First-principles data

formula & symmetry & system & method & remark & result & measured \\
\hline
V₂TaNbO₈ & #6 & +1.5% (001) biaxial strain & revPBE & - & magnetization M 0.33 μ_B/atom & - \\
Co6ZrSiGe5 & P6mm & - & PBEsol & - & density ρ 8.478 g/cm^3; mean nearest-neighbor separation 2.414 Å; lattice parameter a 4.964 Å; unit-cell edge length c 7.674 Å; average distance from the Zr site to its 20 nearest neighbors 3.005 Å & - \\
AlGa₃As₃Sb & #156 & -1.2% (101̄0) biaxial strain & GFN1-xTB (tight binding) & - & E(ε) − E(0) 2.285 meV/atom; mean in-plane stress (negative in compression) -1.262 GPa & - \\
carbon & #227 & +1.5% uniaxial deformation along [001] & PBE & - & cell volume per atom 5.8 Å^3/atom & unstrained C (Fd-3m): volume = 5.67 Å³/atom (323 K, diffraction) \\
AlGa₇P₃As₅ & #8 & - & LDA & doubtful: it includes the strain energy of another functional's geometry & heat of formation -0.36 eV atom⁻¹ & - \\
aluminium sulfide & #167 & -3% (0001) biaxial strain & PBE & - & frequency of the lowest Γ-point optical mode (negative values denote imaginary frequencies) 164.2 cm^-1; mean clamped-ion dielectric constant 7.203 & - \\
ordered HgSe₀.₅Te₀.₅ & #156 & - & r2SCAN & - & cell volume per atom 32.7 Å^3/atom & - \\
FeRuO₃ & #160 & - & PBE & - & density of electronic states g(E) within roughly 0.4 eV on either side of the Fermi level 0.766 states/eV per atom; maximum spin magnetic moment on a single atom 3.318 μ_B & - \\
germanium nitride & #159 & -0.8% (0001) biaxial strain & PBE & - & cell volume per atom 12.6 Å^3/atom & - \\
FeCoNi2B4 & Pmm2 & - & PET-OMat-S (machine-learned potential) & - & cell volume per atom 7.9 Å^3/atom & - \\
Pd₂CoMn & #47 & uniaxially strained by +1% along [001], zero transverse strain & MACE-MPA-0 (machine-learned potential) & - & E(ε) − E(0) 1.023 meV/atom; uniaxial tensile stress (negative in compression) 2.255 GPa & - \\
MgGeTi₂O₆ & #146 & - & PBEsol+U & - & calculated min. direct gap 2.295 eV & - \\